{"formula": "monoclinic Ca2SiO4 (dicalcium silicate)", "sg": "C2/c, monoclinic", "xc": "r2SCAN meta-GGA", "energy relative to the Pnma structure [meV/atom]": 51.64}
{"formula": "trigonal In2GaAsSb2", "sg": "P3m1, trigonal", "xc": "SevenNet-0+D3(BJ) (machine-learned potential)", "bulk modulus [GPa]": 44}
{"formula": "orthorhombic Ga6AlAsSb6", "sg": "Imm2, orthorhombic", "case": "under uniaxial strain of -1% in the [100] direction", "xc": "HSE06 hybrid DFT", "computed smallest direct gap [eV]": 0.870, "energy relative to the unstrained cell [meV/atom]": 0.839, "uniaxial stress, positive in tension [GPa]": -0.966}
{"formula": "beta-HgS", "sg": "F-43m", "case": "-1% uniaxial strain along [001]", "xc": "r2SCAN meta-GGA", "remark": "without LO-TO splitting", "highest zone-center phonon [cm⁻¹]": 160, "expt.": "HgS (F-43m): highest zone-centre phonon 177 cm⁻¹ (film, optical spectra)"}
{"formula": "BaMnPF", "sg": "P4/nmm", "xc": "HISS", "magnetic moment [μB per atom]": 1.25}
{"formula": "monoclinic KGaSe2", "sg": "C2/c, monoclinic", "case": "ε_biax = +0.8% in the (001) plane", "xc": "r2SCAN meta-GGA", "lattice constant a [Å]": 8.507, "lattice constant b [Å]": 10.80, "lattice constant c [Å]": 6.294, "density [g/cm³]": 3.606, "mean distance to the nearest neighbour [Å]": 2.649, "shortest distance from K to its first shell of neighbours [Å]": 3.322}
{"formula": "tetragonal NbAuAl2", "sg": "P4/mmm, tetragonal", "case": "ε_biax = +2% in the (100) plane", "xc": "rMS-RPBEl", "density of states within about 0.2 eV of the Fermi level [states/eV per atom]": 0.347, "mean Fermi velocity [10⁵ m/s]": 4.857, "energy relative to the unstrained cell [meV/atom]": 8.707, "mean in-plane stress, positive in tension [GPa]": 4.270}
{"formula": "tetragonal AgCdPO4", "sg": "I-4, tetragonal", "xc": "optB88-vdW", "hole mass (harmonic mean over directions) [m_e]": 2.381}
{"formula": "monoclinic InAl2As2P", "sg": "Cm, monoclinic", "xc": "HSE06 hybrid DFT", "volume [Å³ per atom]": 23.8}
{"formula": "orthorhombic MoIr5", "sg": "Cmmm, orthorhombic", "xc": "r2SCAN meta-GGA", "density of states within about 0.2 eV of the Fermi level [states/eV per atom]": 0.673}
{"formula": "RbLiTlSb", "sg": "R3m", "xc": "HSE12", "computed smallest direct gap [eV]": 1.373}
{"formula": "rhombohedral Cd2HgZnS4", "sg": "R3m, rhombohedral", "case": "under uniaxial strain of +3% in the [1-100] direction", "xc": "HSE06 hybrid DFT", "lowest optical phonon at the zone centre (negative if imaginary) [cm⁻¹]": 28.49}